crystal	space group	system	method	remark	result	experimental value
fluorite-type AuAl₂	-	+1% [111] uniaxial strain, lateral dimensions fixed	PET-OMAD-S (machine-learned potential)	without LO-TO splitting	top optical phonon 255 cm-1	-
cubic TiAg	Pm3̄m	lattice parameters set to LuAg values	DFT (PBEsol)	-	density of states within about 0.2 eV of the Fermi level 1.214 states/eV per atom; mean Fermi velocity 2.557 10⁵ m/s; spin polarisation near the Fermi level 25.97 %; largest spin moment on one atom 0.881 μB	-
orthorhombic H₂Zn₂SiO₅	Imm2	-	MACE-MPA-0 (machine-learned potential)	-	energy of formation -1.89 eV/atom	formation enthalpy = -3865 kJ/mol for Zn4Si2H4O10, or -2.003 eV/atom (298.15 K, melt solution calorimetry)
tetragonal CuAlGeSe₄	I4̄	+1% isotropic strain within the (100) plane	GLLB-SC	-	calculated smallest direct gap 1.872 eV	-